W2Mo4Co3Ru (space group Amm2)
functional: SevenNet-l3i5 (machine-learned potential)
E_form: 0.04 eV atom⁻¹

Rb2NbSeBr4Cl (space group I4mm)
functional: r2SCAN
remark: doubtful
electron band mass: 1.48 m_0

CaZrHf₂O₇ (space group C2), (001) plane strained biaxially by +2%, remaining dimensions unchanged
functional: HSE06
theoretical energy gap: 5.99 eV

ScPdAg (space group Cmcm), +4.5% shear strain between [010] and [100]
functional: BLYP
DOS near E_F (about ±0.2 eV): 0.534 states/eV per atom
ΔE vs. the undeformed cell: 5.557 meV per atom
shear stress τ: 2.117 GPa

Hf₄RhCd (space group P4/mmm)
functional: SG4
E_form: -0.36 eV atom⁻¹

LiFe2Si (space group Fm-3m)
functional: mBEEF
E_form: -0.04 eV atom⁻¹

RbCd₄P₂As (space group P4/mmm)
functional: MS1
electron band mass: 0.10 m_0

ReB2-type ruthenium diboride, +2% uniaxial strain parallel to [0001]
functional: HSE06
DOS near E_F (about ±0.2 eV): 0.229 states/eV per atom
σ (uniaxial, tension positive): 16.25 GPa

ordered YAl₀.₅Ga₀.₅O₃ (space group P2₁/c)
functional: PBEsol
low-frequency dielectric constant: 18.1

Sc₂CuO₄ (space group P4/ncc)
functional: r2SCAN
remark: not the ground state
E_form: -2.89 eV atom⁻¹

8H-silicon carbide
functional: r2SCAN
lowest optical-branch frequency at the BZ center (negative for an imaginary mode): 114.9 cm^-1
mean high-frequency relative permittivity: 6.592
long-wavelength refractive index n_∞ averaged over polarisation directions: 2.568
refractive index difference n_e − n_o: 0.031
expt.: SiC (4H, P63mc): refractive index 2.64 (at 600 nm); SiC (8-layer polytype, P63mc): size of the birefringence 0.0377 (doped, at 584 nm, interference fringes in a prism); SiC (phase not stated): electronic permittivity 6.7 (approximate)

ordered Ba₀.₇₅Ca₀.₂₅Se (space group P4/mmm)
functional: TASK
electron band mass: 0.45 m_0